Simulation summary

crystal, space group, case, theory, result, experiment
VNbN2, #187, lattice fixed to that of HfNbN2, DFT-PBEsol, electrical resistivity at 300 K 41 uOhm cm, -
InI, #63, -, DFT (r2SCAN), calculated minimum direct energy gap 1.609 eV, -
ω-Zr, #191, -, DFT-PBEsol, Debye temperature (elastic) 306.0 K, "Debye temperature 306.1 K (polycrystal, from elastic constants, from ultrasonic speeds at about 7-11 GPa)"
NiPd, #141, lattice fixed to that of NiCu, DFT-PBE, magnetic moment per atom 0.5 μB/atom, -
ordered Sr0.25Ca0.75O, #221, -, PET-OMAD-S (machine-learned potential), aggregate shear-wave velocity VS 4.272 km s⁻¹; Debye temperature (elastic) 578.1 K, -
TaWGe, #156, -, DFT (r2SCAN), E_form 0.3 eV per atom, -
Mg4AgAu3Sb4, #215, -, PET-OMAD-S (machine-learned potential), Hill shear modulus 20.36 GPa; Young's modulus (Voigt–Reuss–Hill average) 55.51 GPa; maximum zone-centre phonon frequency ω_max of the modelled cell 209.8 cm⁻¹; energy relative to the composition-weighted average of MgAgSb and MgAuSb in their F-43m forms 3.589 meV/atom; Hill-averaged Poisson ratio 0.364; longitudinal sound velocity vl (polycrystalline) 3.466 km s⁻¹, -
ordered CdS0.5Se0.5, #115, -, revTPSS, effective mass of electrons 0.10 mₑ, -
BaAl4, #139, -, DFT-PBEsol, ab-plane electron-phonon resistivity at 300 K 18.87 uOhm cm; e-ph resistivity at 300 K (I ∥ c) 51.43 uOhm cm; electron-phonon mass enhancement parameter λ 0.302; electronic MFP λe (T = 300 K) 11.27 nm, -
Pt4Te3S, I-42m, -, DFT-PBEsol, K0 103 GPa, -
bcc Rb, -, under 4.5 GPa, DFT-PBE, density of states N(E) averaged over approximately EF ± 0.2 eV 0.860 states/eV per atom; ⟨vF⟩ 6.196 10⁵ m/s; direction-averaged Drude plasma frequency 4.330 eV; mean ρ0 × λ over crystal directions 17.30 10⁻¹⁶ Ω m², "Rb (Im-3m) at ambient pressure: plasma energy 3.65 eV (from optical plasma edge, core polarisation neglected)"
LaAgSb2, #129, -, DFT-PBEsol, single-crystal elastic constant C44 39.30 GPa; Hill-averaged Poisson ratio 0.284; longitudinal sound velocity vl (polycrystalline) 3.848 km s⁻¹; aggregate shear-wave velocity VS 2.114 km s⁻¹; Debye temperature (elastic) 238.4 K, "Debye temperature 260 K (layered tetragonal Sb-square-net structure, single crystal, calorimetric, relaxation calorimetry)"
ordered Mg0.5Hg0.5S, #115, under biaxial strain of -2% in the (001) plane, DFT-PBE, V/N 25 Å^3/atom, -
C, #166, under biaxial strain of -2.4% in the (0001) plane, rev-vdW-DF2, lattice constant a 2.406 Å; c-axis length 20.11 Å; D_calc 2.374 g cm⁻³; avg. NN distance rNN 1.389 Å; shortest C–X distance (X in the first shell) 1.389 Å; longest C bond length in the first coordination shell 1.389 Å, unstrained C (phase not stated): density 3.52 g/cm³ (denser of two forms listed)
WC-type MoC, -, -, DFT-PBE, V/N 10 Å^3/atom, -
dolomite CaMgC2O6, -, -, PBE+D3, calculated energy band gap 5.1 eV, -